La3Ni2N3P2 in I4/mmm, tetragonal
functional: WC
calculated bandgap: 0.00 eV

VW4Si3(101) surface in I4/mcm, tetragonal, 8.6 Å film
functional: HISS
calculated bandgap: 0.00 eV

LaNiGe in P4/nmm, tetragonal
functional: PBEsol
calculated bandgap: 0.00 eV

Hf2S (dihafnium sulfide) in P-3m1, trigonal
functional: HISS+SOC
calculated bandgap: 0.00 eV

orthorhombic silver indium selenide(010) surface, 4.3 Å film
functional: PBEsol
calculated bandgap: 1.60 eV
lab value: bulk AgInSe2 (I-42d): band gap = 1.2 eV (powder, optical band gap)

NbV6Mo2(001) surface in C2/m, monoclinic, 8.7 Å film
functional: HISS
calculated bandgap: 0.00 eV

K3Na2I5 in Immm, orthorhombic
functional: HISS
calculated bandgap: 5.06 eV

YZrAs in I4/mmm, tetragonal
functional: MGGAC
calculated bandgap: 0.00 eV